In2GaSb3 (space group Cc, no. 9); PBE; atomic volume 34.2 Å^3/atom
HfZr3O8 (space group C222); PBE; atomic volume 14.5 Å^3/atom
Li2Cu4FeO4 (space group P42/nmc); PBE+U; atomic volume 10.9 Å^3/atom
PtNiSi2 (space group Pmn2_1, no. 31), (100) in-plane biaxial strain of -0.8%; MACE-MPA-0 (machine-learned potential); atomic volume 13.7 Å^3/atom
trigonal Se (space group P3221); PET-MAD-S 1.6+D3(BJ) (machine-learned potential) (remark: doubtful: it relaxed to a cell whose proportions differ from the given one's by over 8%); atomic volume 27.5 Å^3/atom; vs experiment: volume 27.10 Å³/atom (diffraction)
Al2NP (space group R3m, no. 160); revPBE; atomic volume 15.6 Å^3/atom
scandium aluminate (ScAlO3) (space group R3c, no. 161); PBEsol; atomic volume 9.7 Å^3/atom; vs experiment: ScAlO3 (Pnma): volume 9.30 Å³/atom (diffraction)
LaOs4As12 (space group Im-3); PBE; atomic volume 18.9 Å^3/atom
PbGeSi14 (space group P-42m, no. 111); MACE-MPA-0 (machine-learned potential); atomic volume 21.7 Å^3/atom
CaSrTi2O6 (space group P4mm, no. 99); MACE-MPA-0+D3(BJ) (machine-learned potential); atomic volume 11.8 Å^3/atom
RhCoAs (space group Pnma, no. 62), ε_[010] = +3.6%, uniaxial; PBE; atomic volume 13.3 Å^3/atom; vs experiment: unstrained RhCoAs (Pnma): volume 12.99 Å³/atom (diffraction)
InGe2BiSe5 (space group P3m1, no. 156); rev-vdW-DF2; atomic volume 25.5 Å^3/atom
InBN2 (space group P3m1, no. 156); LDA; atomic volume 10.0 Å^3/atom
Mg2AsBr (space group R3m, no. 160); MACE-MPA-0 (machine-learned potential); atomic volume 29.3 Å^3/atom
CoNi2TeO6 (space group R3, no. 146); PBE; atomic volume 10.7 Å^3/atom
SnGeSb2Te5 (space group Cm); PBE; atomic volume 33.2 Å^3/atom
In6P5As (space group P-4m2, no. 115); SevenNet-0 (machine-learned potential); atomic volume 26.9 Å^3/atom
AlMoCo4 (space group F-43m, no. 216); PBEsol; atomic volume 11.5 Å^3/atom
GaBN2 (space group P-62m, no. 189); r2SCAN+rVV10; atomic volume 11.2 Å^3/atom
YSi3 (space group Pm-3m, no. 221), external pressure of 10 GPa; PBEsol; atomic volume 15.7 Å^3/atom
Co3AlB (space group Pm-3m, no. 221); LDA (remark: doubtful); atomic volume 10.1 Å^3/atom
Ba2CaTeO6 (space group I4/m, no. 87); SCAN (remark: doubtful); atomic volume 14.8 Å^3/atom
Ca2YFe3O8 (space group P4/mmm); PBE+U; atomic volume 12.5 Å^3/atom
Mg2ReB6 (space group P6/mmm, no. 191); PET-OMat-S (machine-learned potential); atomic volume 9.2 Å^3/atom